hcp Ru (space group P63/mmc), +0.75% uniaxial strain along [11-20] / LDA / V/N: 13.1 A^3/atom [observed: unstrained Ru (P63/mmc): volume 13.55 Å³/atom (diffraction)]
CrAlF₆ (chromium aluminum fluoride) (space group #123), P4/mmm order with 67% unlike pairs / r²SCAN+rVV10 / V/N: 12.6 A^3/atom
Ba₂Sc₂O₅ (barium scandium oxide) (space group #55), at 4 GPa / r2SCAN / V/N: 15.2 A^3/atom
Ga₇P₄Sb₃ (space group #160) / PET-OMat-S (machine-learned potential) / V/N: 24.6 A^3/atom
orthorhombic WO₃ (space group #60) / r2SCAN / V/N: 13.5 A^3/atom [observed: WO3 (P21/c): volume 13.22 Å³/atom (diffraction)]
HfZr₂S₃Se₃ (space group #146) / rev-vdW-DF2 / V/N: 23.7 A^3/atom
BaTiP₂ (barium titanium phosphide) (space group #166) / r2SCAN / V/N: 22.8 A^3/atom
Li₂MgCdBi₂ intermetallic (space group #115) / PBEsol+D3(BJ) / V/N: 24.6 A^3/atom
C₆H₁₂Se₂ (space group #2) / r²SCAN+D3(BJ)-ATM / V/N: 10.5 A^3/atom
MgCdZn₂Se₄ (magnesium cadmium zinc selenide) (space group #121) / r2SCAN / V/N: 24.9 A^3/atom
KLaFeCl₆ (potassium lanthanum iron chloride) (space group #149) / PBEsol / V/N: 29.9 A^3/atom
VMnFeGa (space group F-43m) / PBEsol / V/N: 11.5 A^3/atom
Zr4MnPd3 (space group P4/mmm) / BEEF-vdW / V/N: 18.3 A^3/atom
Fe₂CoMn₃ intermetallic (space group #10), at 4 GPa / PET-OMat-S (machine-learned potential) / V/N: 10.5 A^3/atom
Ta₂NbW₅ intermetallic (space group #65) / PET-OMAD-S (machine-learned potential) / V/N: 16.3 A^3/atom
HfTi₂Se₆ (hafnium titanium selenide) (space group #162), P-31m order with 33% unlike pairs / r²SCAN+D3(BJ) / V/N: 22.9 A^3/atom
InAlZnO4 (space group R3m) / MACE-MPA-0+D3(BJ) (machine-learned potential) / V/N: 11.4 A^3/atom
Sr₄MgZn₃ intermetallic (space group #139) / PBEsol / V/N: 29.6 A^3/atom
Sc₂Pd₆B (scandium palladium boride) (space group #225) / PBEsol / V/N: 14.7 A^3/atom
NdAgIn₃ intermetallic (space group #107) / PBEsol / V/N: 24.7 A^3/atom
Cs₃NbO₈ (cesium niobium oxide) (space group #121) / MACE-MPA-0 (machine-learned potential) / V/N: 20.0 A^3/atom
MnCo₇ intermetallic (space group #187) / LDA (remark: doubtful) / V/N: 9.9 A^3/atom
Zn₂MgSi₂O₇ (space group #113) / SevenNet-0 (machine-learned potential) / V/N: 12.3 A^3/atom
SnPb₂STe₂ (space group #44) / PBEsol / V/N: 30.0 A^3/atom